Q: What does r²SCAN+rVV10 give for TlSnF3 in #9?
A: The average volume per atom is 18.9 Å3/atom.

Task: estimate the r²SCAN result for K2Be2TeS4 in #12.
Answer: average volume per atom 23.8 Å3/atom

Task: estimate the r²SCAN result for BaInSbO in #31.
Answer: average volume per atom 28.6 Å3/atom

Task: estimate the r²SCAN result for Hg2SeCl2 in #119.
Answer: average volume per atom 29.1 Å3/atom

Q: What does r²SCAN give for Lu3Ir in #62?
A: The average volume per atom is 24.5 Å3/atom.

Task: estimate the r²SCAN result for RuPdBe2 in Fm-3m.
Answer: average volume per atom 10.9 Å3/atom

Task: estimate the r²SCAN result for Ni3InPb2 in #191.
Answer: average volume per atom 18.2 Å3/atom

Task: estimate the GGA-PBEsol result for Tl4BSe3Br in R3m.
Answer: average volume per atom 29.2 Å3/atom

Task: estimate the r²SCAN+rVV10 result for BeSiF6 in #148.
Answer: average volume per atom 8.9 Å3/atom

Task: estimate the HSE result for 2H-GaAs.
Answer: average volume per atom 22.9 Å3/atom
As measured, GaAs (F-43m) has a volume of 22.59 Å³/atom (diffraction).

Q: What does r²SCAN give for Pd2AuH2 in Imm2?
A: The average volume per atom is 11.0 Å3/atom.

Q: What does r²SCAN+rVV10 give for KYGeS4 in P21?
A: The average volume per atom is 24.8 Å3/atom.